Q: What does MACE-MPA-0+D3(BJ) (machine-learned potential) give for ordered Mg0.25Zn0.75S (space group P3m1, no. 156) ((0001)-plane biaxial strain: +1%)?
A: The energy difference ΔE with respect to the unstrained lattice is 1.682 meV/atom and the mean in-plane stress σ∥ (positive = tensile) is 1.319 GPa.

Task: estimate the PET-MAD-S 1.6 (machine-learned potential) result for Hf1 P2 Zn1 (space group R3m, no. 160).
Answer: lowest optical phonon frequency at Γ (imaginary shown as negative) 49.75 cm⁻¹

Task: estimate the DFT-PBE result for LaScSi2O7 (space group C2) (+0.8% biaxial strain in the (010) plane) (remark: doubtful).
Answer: hole eff. mass (directional harmonic avg.) 2.649 m_0

Task: estimate the DFT (LDA) result for Al3 Cd3 In1 O12 Sc2 (space group Cm, no. 8).
Answer: computed direct gap Eg,dir 1.889 eV

Task: estimate the DFT-PBEsol result for ordered TiNb0.5Ta0.5Si2 (space group Pmmm, no. 47) ((010) plane strained biaxially by +1.6%, remaining dimensions unchanged).
Answer: near-Fermi-level density of states (DOS, window half-width ≈ 0.2 eV) 0.561 states/eV per atom

Task: estimate the r2SCAN+rVV10 result for Cu1 O1 (space group Cmce, no. 64) ((001)-plane biaxial strain: -1.2%).
Answer: longest O–X distance (X = first-shell neighbor) 1.983 Å

Task: estimate the vdW-DF-C09 result for B2 Nb2 Ta1 (space group P4/mbm, no. 127) ((001) plane strained biaxially by +4.5%, remaining dimensions unchanged).
Answer: near-Fermi-level density of states (DOS, window half-width ≈ 0.2 eV) 0.336 states/eV per atom

Task: estimate the DFT-PBE result for CuGeAs (space group F-43m).
Answer: elastic stiffness c44 14.19 GPa, νH 0.393, polycrystalline longitudinal elastic wave velocity vl 4.119 km s⁻¹, speed of sound (shear waves, polycrystal) 1.729 km s⁻¹ and Debye temperature from elastic constants 220.5 K

Q: What does SCC-DFTB (tight binding) give for hexagonal diamond Si (space group P6_3/mmc, no. 194)?
A: The computed bandgap is 1.26 eV.
As measured, Si (P63/mmc) has a band gap of 1.2 eV (4-layer polytype, optical transmission).

Q: What does DFT-PBEsol give for NaCdSb (space group Pnma) (-0.8% biaxial strain in the (001) plane)?
A: The atomic volume is 26.1 A^3/atom.

Task: estimate the DFT-PBE result for a two-dimensional crystal of Bi1 I1 In1 P1 (remark: doubtful).
Answer: E_vac − E_CBM 4.65 eV

Q: What does LAK give for C7 Ge1 Si8 (space group Pm, no. 6)?
A: The near-Fermi-level density of states (DOS, window half-width ≈ 0.4 eV) is 0.058 states/eV per atom.

Q: What does DFT (r2SCAN) give for La3 Nb1 O7 (space group Cmcm, no. 63) (uniaxial [100] strain of +2.4%)?
A: The hole eff. mass (directional harmonic avg.) is 1.980 m_0, the energy difference ΔE with respect to the unstrained lattice is 4.644 meV/atom and the longitudinal stress in uniaxial tension (+) or compression (−) is 4.303 GPa.

Task: estimate the DFT-PBE result for ordered GaP0.25As0.25Sb0.5 (space group Pm, no. 6) (uniaxial [100] strain of +1.2%).
Answer: lattice constant a 5.965 Å, lattice constant b 4.172 Å, unit cell dimension c 8.372 Å, density ρ 5.007 g/cm³, mean distance to the closest neighbouring atom 2.493 Å and shortest P–neighbor distance in the first coordination shell 2.398 Å

Task: estimate the DFT-PBEsol result for Al2 C1 S1 (space group R3m, no. 160) ((0001)-plane biaxial strain: -2.4%).
Answer: energy difference ΔE with respect to the unstrained lattice 16.12 meV/atom and mean in-plane stress σ∥ (positive = tensile) -7.274 GPa

Task: estimate the PET-OMat-S (machine-learned potential) result for Fe5 Mn2 Pt1 (space group Amm2, no. 38) (remark: without LO-TO splitting).
Answer: highest optical phonon frequency at Γ 300 cm⁻¹

Q: What does DFT-PBE give for ordered InP0.5Sb0.5 (space group R3m, no. 160) (remark: doubtful: differences from other cells or methods may come from unequal k-meshes, smearings or other settings; without LO-TO splitting)?
A: The highest optical phonon frequency at Γ is 281 cm⁻¹.

Q: What does DFT-PBE give for a two-dimensional crystal of ordered WSe1.5S0.5 (uniaxial ε = +2% along the shortest lattice translation)?
A: The E_vac − E_CBM is 3.74 eV.

Q: What does DFT-PBE give for C1 Ge1 Pb2 (space group P6_3mc, no. 186)?
A: The near-Fermi-level density of states (DOS, window half-width ≈ 0.2 eV) is 0.385 states/eV per atom.

Task: estimate the DFT-PBEsol result for F3 P3 Pb2 Ti2 (space group Pmmm, no. 47) ((001)-plane biaxial strain: -1.5%).
Answer: lattice constant a 3.865 Å, lattice constant b 4.877 Å, unit cell dimension c 9.013 Å, density ρ 6.451 g/cm³, mean distance to the closest neighbouring atom 2.317 Å and shortest Pb–neighbor distance in the first coordination shell 2.863 Å

Q: What does WC give for ordered Sc0.5In0.5N (space group Pmn2_1, no. 31)?
A: The hole eff. mass (directional harmonic avg.) is 1.099 m_0.

Q: What does DFT-PBE give for Au2 O4 Sn1 Sr1 (space group P-3m1, no. 164) (remark: doubtful: the average over energy may be far from the value at the Fermi level itself, and can even change the other way)?
A: The near-Fermi-level density of states (DOS, window half-width ≈ 0.2 eV) is 0.691 states/eV per atom.

Q: What does DFT-PBEsol give for wurtzite CdTe (space group P63mc)?
A: The atomic volume is 33.9 A^3/atom.
Measurements on CdTe (F-43m) find a volume of 34.01 Å³/atom (diffraction).

Task: estimate the rSCAN result for Mo1 W2 (space group P-3m1, no. 164).
Answer: near-Fermi-level density of states (DOS, window half-width ≈ 0.2 eV) 0.448 states/eV per atom and Fermi velocity averaged over the Fermi surface 8.393 10⁵ m/s